According to r²SCAN, Cu2HgSbS4 (I-42m, #121) has a volume per atom of 22.0 A^3/atom.
At the BEEF-vdW level, CdAgScP2 (P3m1, #156) shows a volume per atom of 19.9 A^3/atom.
As measured, MnMoO4 (C2/m) has a volume of 14.23 Å³/atom (diffraction). At the SevenNet-0 (machine-learned potential) level, wolframite-type manganese molybdate (P2/c, #13) shows a volume per atom of 12.0 A^3/atom.
At the GGA-PBEsol level, GaHf4Ge (P4/mbm, #127) (2/2 SL) shows a volume per atom of 19.1 A^3/atom.